Simulation summary

DFT-r2SCAN run on Y3GaO6 in #36, -1% biaxial strain in the (001) plane finished: strain-induced change in total energy = 2.674 meV atom⁻¹, average in-plane stress (tensile positive) = -2.985 GPa
DFT-r2SCAN run on UTcC2 in #62, +1.5% shear strain between [001] and [100] finished: ⟨dNN⟩ = 2.170 Å, shortest center-to-vertex distance in the U coordination polyhedron = 2.356 Å, longest U bond length in the first coordination shell = 2.494 Å
HSEsol run on TiCoCuZn in F-43m finished: minimum optical phonon frequency ω_min at the Γ point (imaginary modes negative) = 182.4 cm⁻¹
DFT-PBEsol run on Pb4HgS5 in #79 finished: enthalpy of formation = -0.4 eV per atom
DFT-r2SCAN run on HgZn3SSe3 in #8, +2.4% biaxial strain in the (001) plane finished: mean atomic volume = 24 A^3/atom
DFT-r2SCAN run on CrB-type VB, -1.5% uniaxial strain along [010] finished: mean atomic volume = 9 A^3/atom; vs measured: unstrained VB (Cmcm): volume = 9.16 Å³/atom (295 K, diffraction)
DFT-PBEsol run on FePt4Ni2Pd in #6 finished: mean atomic volume = 14 A^3/atom
DFT-r2SCAN run on Nb3Zr3VBi2 in P-62m finished: enthalpy of formation = -0.2 eV per atom
DFT-r2SCAN run on C4Br6 in #12 (remark: doubtful: it includes the strain energy of another functional's geometry) finished: enthalpy of formation = 0.3 eV per atom
DFT-HSE06 run on CsLaCdTe3 in #63, +0.75% uniaxial strain along [100] finished: unit cell dimension a = 4.723 Å, unit cell dimension b = 17.17 Å, cell length c = 12.25 Å, theoretical density = 5.129 g/cm3, ⟨dNN⟩ = 3.088 Å, shortest center-to-vertex distance in the Cd coordination polyhedron = 2.812 Å; vs measured: CsLaCdTe3 (Cmcm): a = 4.639, b = 16.702, c = 12.168 Å (293 K, diffraction, on the paper's own axes); unstrained CsLaCdTe3 (orthorhombic, Cmcm): density = 5.404 g/cm³ (calculated from X-ray cell)
DFT-r2SCAN run on Ba2SnTiO6 in #225 finished: energy difference ΔE with respect to the P4/mmm phase = -7.05 meV atom⁻¹
r²SCAN-L run on Co2AgCuAl6 in P3m1 finished: calculated bandgap energy = 0.0 eV
DFT-r2SCAN run on Sn2ZrS3Te3 in P3m1, +1.6% uniaxial strain along [11-20] finished: electronic density of states near the Fermi level (within about 0.2 eV) = 0.192 states/eV per atom
TPSSh run on GeAsSe in #52, +4.5% uniaxial strain along [100] finished: calculated bandgap energy = 2.0 eV
DFT-r2SCAN run on MgBeMn2Te4 in #8, +4.5% uniaxial strain along [010], other dimensions held finished: magnetic moment per atom = 0.0 Bohr magnetons per atom
DFT-r2SCAN run on In2AlSe4 in #82, -0.75% biaxial strain in the (001) plane finished: strain along the (001) plane normal = 1.155 %
DFT-HSE06 run on Zr2O in #164, on the lattice of Ti2O finished: electronic density of states near the Fermi level (within about 0.2 eV) = 0.217 states/eV per atom, Fermi-surface average of vF = 6.664 10⁵ m/s
PBEsol+SOC run on Cs3TiF6 in I4/mmm finished: largest local magnetic moment (spin contribution) = 0.886 μB, largest single-atom μ_orb (magnitude) = 0.352 μB
DFT-PBEsol run on CuCl2, sheet, +2.4% uniaxial strain in its plane, at right angles to a shortest lattice vector finished: ionization potential (IP) = 6.4 eV
DFT-PBEsol run on K2BaMnV2O8 in #164, +1% biaxial strain in the (11-20) plane (remark: doubtful) finished: reciprocal of the direction-averaged inverse hole effective mass = 6.938 m_0
Tersoff (force field) run on Ge in #96, +3% biaxial strain in the (100) plane finished: strain-induced change in total energy = 7.850 meV atom⁻¹, average in-plane stress (tensile positive) = 1.964 GPa
DFT-PBEsol run on K2SrCdSb2 in #115 (remark: doubtful) finished: ε∞ (isotropic average) = 8.910, direction-averaged n(0) = 2.985
PBEsol+DMFT run on Ti2HfMoC4 in C2/m finished: calculated bandgap energy = 0.0 eV
PBEsol+SOC run on FeI3 in P63/mcm, on the lattice of RuI3 finished: calculated bandgap energy = 0.0 eV